TiCoCuAl (space group F-43m, No. 216), Hf replacing Ti, 1 in 8; PBEsol; DOS within ~0.4 eV of E_F: 0.741 states/eV per atom
Hf4NbC2N3 (space group Cm, No. 8), (010) face, 6.8 Å film; r2SCAN+D3(BJ); WF: 2.54 eV
Al2BAs3, film with its surfaces parallel to the (010) planes, about 11 Å thick (on the ordered crystal's own axes); PBEsol; IP: 4.62 eV
CuCo2As2O8 (space group P-1, No. 2); PBEsol; elastic Debye temperature θ_D: 384.8 K
CaMg2CdTe4 (space group I4/mmm); r2SCAN; bulk modulus B_0: 48 GPa
Cs2NaUCl6 (space group Fm-3m); PET-OMat-S+D3(BJ) (machine-learned potential); ΔH_f: -2.13 eV per atom; vs observed: formation enthalpy = -2200 kJ/mol (298.15 K, solution calorimetry)
CsCl-type RuAl, Lu replacing Ru, 1 in 16; WC; DOS within ~0.4 eV of E_F: 0.764 states/eV per atom
LiNbO2 (space group R3m, No. 160), (11-20) face, 5.8 Å film; r2SCAN+D3(BJ); calculated E_gap: 0.26 eV
Pt3Ag (space group I4/mmm, No. 139), Pb replacing Ag, 11.1% Pb; r2SCAN+SOC; DOS within ~0.4 eV of E_F: 0.974 states/eV per atom
ZrTiN2H2 (space group P4mm, No. 99); PET-MAD-S 1.6 (machine-learned potential); mean atomic volume: 10.7 Å³/atom
Ra2TeH2, (101) film, about 8 Å thick (on the ordered crystal's own axes), with I for the outermost H; mTASK (remark: doubtful: the result may have an error that comes from the set-up or the analysis); calculated smallest direct gap: 4.007 eV
NbRh, film with its surfaces parallel to the (001) planes, about 11 Å thick; r2SCAN; WF: 4.27 eV
L10 VRh, Co replacing Rh, 1 in 16; BEEF-vdW; DOS within ~0.4 eV of E_F: 1.116 states/eV per atom
Ti5In (space group Amm2, No. 38); revTPSS; DOS within ~0.4 eV of E_F: 1.288 states/eV per atom
CaPb2Te3 (space group P-3m1, No. 164); PBEsol; reciprocal of the direction-averaged inverse hole effective mass: 0.179 m₀; Voigt–Reuss–Hill shear modulus: 24.56 GPa; Young's modulus (Voigt–Reuss–Hill average): 61.95 GPa; elastic tensor component C11: 73.62 GPa; elastic tensor component C12: 21.27 GPa
Ti3Pt5 (space group P4/mmm), neutral Pt vacancy (next to 5 Pt and 5 Ti), 32-atom cell; PBEsol; DOS within ~0.4 eV of E_F: 0.640 states/eV per atom
AlB2-type NbB2, As replacing Nb, 1 in 8; rev-vdW-DF2; DOS within ~0.4 eV of E_F: 0.318 states/eV per atom
Sn2Si5C (space group Pm, No. 6); PET-OMat-S (machine-learned potential); bulk modulus B_0: 78 GPa
Ni2AgSn4 (space group R-3m, No. 166); r2SCAN; calculated E_gap: 0.00 eV
CdSiP2 chalcopyrite, Be replacing Cd, 1 in 8; PBEsol; substitution energy E_sub: -0.02 eV
Co4Ni (space group C2/m, No. 12), (100) face, 7.1 Å film; MS-PBEl; calculated E_gap: 0.00 eV
V6Ga2CN (space group C2/m, No. 12); mBEEF (remark: doubtful: it includes the strain energy of another functional's geometry); mixing energy relative to V3GaC and V3GaN in the Cmcm structure: -2.277 meV/atom
MgRuO4, film with its surfaces parallel to the (001) planes, about 10 Å thick (on the ordered crystal's own axes), with Se for the outermost O; PBEsol (remark: doubtful: the cells may be in different spin or electronic states, so their differences needn't come from the stated change); DOS within ~0.2 eV of E_F: 0.495 states/eV per atom
double perovskite Ca2FeReO6; HSE06 (remark: doubtful); largest local spin magnetic moment μ_spin: 4.106 μ_B; vs observed: ordered moment = 4 μB (monoclinic double perovskite, low-temperature phase 1, for Fe, 2 K, neutron powder diffraction)
MgZn2O3 (space group Pm, No. 6), neutral missing O atom (site 2 of 6), 24-atom cell; HSE06; calculated largest E_g near the Fermi energy: 2.793 eV; calculated ε(lowest unoccupied) − ε(highest occupied): 2.793 eV; vs observed: MgZn2O3 (alloy, P63mc): band gap = 3.99 eV (film, optical transmission)
Mn2Co4Ga2C (space group I4/mmm, No. 139), (101) face, 8.4 Å film; HSE06 (remark: doubtful); WF: 4.52 eV
Rb3Bi, (110) film, about 10 Å thick, with K for the outermost Rb; vdW-DF3-opt1; calculated E_gap: 0.00 eV
ZrPt2S2Se4 (space group Cm, No. 8), Sb replacing S (next to 1 Pt and 2 Zr), 8.33% Sb; LDA; calculated ε(lowest unoccupied) − ε(highest occupied): 0.000 eV
FeCo4Pd5PtCu (space group Pm); MACE-MPA-0 (machine-learned potential); bulk modulus B_0: 178 GPa
Sc2In2GaN5 (space group R-3m, No. 166), neutral missing Sc atom, 30-atom cell; N12-SX (remark: doubtful: the moment doesn't fit the electron count, so bands are partly filled on this k-mesh); calculated largest E_g near the Fermi energy: 2.347 eV; calculated ε(lowest unoccupied) − ε(highest occupied): 0.000 eV; total magnetization of the cell: 1.222 μ_B; largest local spin magnetic moment μ_spin: 0.357 μ_B
Y4Pd3Cu (space group Pmm2, No. 25), neutral missing Y atom (next to 1 Cu and 6 Pd), 32-atom cell; r2SCAN; DOS within ~0.4 eV of E_F: 0.652 states/eV per atom
Ni4Mn3Fe (space group I4/mmm, No. 139); HSE06; calculated E_gap: 0.00 eV